rev-vdW-DF2 run on Ag₃Na₃Sb₂ [R3̄m] finished: formation enthalpy = -0.22 eV/atom
DFT-PBEsol run on GaAuTeSe [I2₁2₁2₁] finished: frequency of the highest optical mode at Γ in the computed cell = 212.8 1/cm
r²SCAN-L run on PbSn2ZnS4 [Cm], +3% biaxial strain in the (100) plane finished: mean atomic volume = 26.2 Å3/atom
DFT-HSE06 run on TaNb₅C₃N₃ [P3m1] finished: mean atomic volume = 10.7 Å3/atom
DFT-r2SCAN run on AgY₂Ge [Amm2] finished: mass density = 6.156 g/cm^3, avg. NN distance r_NN = 2.914 angstrom, lattice parameter a = 4.290 angstrom, unit cell dimension b = 4.109 angstrom, c lattice constant = 10.97 angstrom, ⟨d⟩ from the Ge site to its 9 NNs = 3.014 angstrom
r²SCAN+D3(BJ)-ATM run on strontium hexafluorosilicate (SrSiF₆) [R3̄] finished: mean atomic volume = 13.3 Å3/atom
PET-MAD-S 1.6 (machine-learned potential) run on ScInNa₂S₄ [P3̄m1] finished: elastic constant C44 = 18.30 GPa, Poisson's ratio (Voigt–Reuss–Hill average) = 0.269, longitudinal sound velocity v_l (polycrystalline) = 5.254 km s⁻¹, transverse sound velocity v_t of the polycrystalline aggregate = 2.952 km s⁻¹, θ_D^el = 355.2 K
HISS run on Ti₃C₂V [P6₃/mmc] finished: lowest zone-center optical phonon frequency (negative if imaginary) = 38.16 1/cm
DFT-PBEsol run on manganese telluride (MnTe) [P6₃/mmc] (remark: not the ground state) finished: magnetic moment = 1.82 μ_B/atom
DFT-HSE06 run on Sn₂S [P6₃/mmc] (remark: without LO-TO splitting) finished: top zone-centre optical mode = 150 1/cm
DFT-HSE06 run on SrFeCoP2 [I-4m2] finished: lowest zone-center optical phonon frequency (negative if imaginary) = 120.1 1/cm
DFT-PBEsol run on RbCuCl2 [P4/nmm] finished: formation enthalpy = -1.20 eV/atom
BEEF-vdW run on Sr₃Ba₃As₂PBr₃ [Cm], (010) in-plane biaxial strain of +3.6%, no out-of-plane cell relaxation finished: computed E_g^dir = 1.592 eV
DFT-PBEsol run on CdZn₃Te₄ [P4̄3m] finished: computed band gap E_g = 1.01 eV
PET-MAD-S 1.6 (machine-learned potential) run on MoZn2 [R-3m] finished: lowest zone-center optical phonon frequency (negative if imaginary) = 91.10 1/cm
DFT-PBEsol run on zinc-blende cadmium oxide finished: mean atomic volume = 16.3 Å3/atom [measured: CdO (Fm-3m): volume 12.95 Å³/atom (diffraction)]
OFR2 run on GaInAs₂ [P4/nmm] (remark: doubtful: it includes the strain energy of another functional's geometry) finished: formation enthalpy = -0.03 eV/atom
SevenNet-l3i5 (machine-learned potential) run on NbRbSe₃ [Cmc2₁] finished: lowest zone-center optical phonon frequency (negative if imaginary) = 10.29 1/cm
PET-MAD-S 1.6 (machine-learned potential) run on Al₃In₂As₅ [Imm2] (remark: without LO-TO splitting) finished: top zone-centre optical mode = 352 1/cm
PET-OMat-S (machine-learned potential) run on InZnIrZr [F4̄3m] (remark: without LO-TO splitting) finished: top zone-centre optical mode = 186 1/cm
DFT-r2SCAN run on In₂CuAsSe₂ [I4̄m2] finished: formation enthalpy = -0.49 eV/atom
LDA+U+SOC run on Cu₂Ge₃O₈ [C2/m] (remark: not the ground state) finished: maximum site-projected spin moment = 0.683 μ_B, largest absolute orbital contribution to an atom's magnetic moment = 0.072 μ_B
HISS run on LiNbO2 [P63/mmc] (remark: without LO-TO splitting) finished: top zone-centre optical mode = 758 1/cm
PET-MAD-S 1.6 (machine-learned potential) run on Mg₂GeSe₄ [Fd3̄m], pressurized to 3 GPa (remark: without LO-TO splitting) finished: top zone-centre optical mode = 341 1/cm